Calculated properties

PET-OMat-S (machine-learned potential) run on ZnSiAs2 (No. 160), at 3 GPa finished: volume = 21.6 Å³ per atom
PBEsol run on SnC4Si (P1) (remark: doubtful: the cells may differ in a second way, such as a distortion that only some of them made, so their differences needn't come from the stated change) finished: volume = 11.1 Å³ per atom
LDA run on AgGaSe2 (No. 5) finished: computed energy gap = 0.00 eV [experimental value: AgGaSe2 (I-42d): band gap = 1.83 eV (direct)]
LDA run on rutile RuO2, -2.25% biaxial strain in the (001) plane finished: volume = 9.8 Å³ per atom [experimental value: unstrained RuO2 (P42/mnm): volume = 10.45 Å³/atom (diffraction)]
PBEsol run on V2Ir3In (No. 123) (remark: without LO-TO splitting) finished: highest-frequency Γ mode without LO–TO splitting = 312 1/cm
r2SCAN run on MgLa3Y2 (No. 123), -0.75% uniaxial strain along [110] (remark: doubtful: it relaxed to a cell whose proportions differ from the given one's by over 8%) finished: lowest zone-center optical phonon frequency (negative if imaginary) = 47.84 1/cm
PBEsol run on ScAlPAs (No. 156) finished: K0 = 68 GPa
SevenNet-l3i5+D3(BJ) (machine-learned potential) run on YCd2PO6 (No. 148) finished: volume = 11.5 Å³ per atom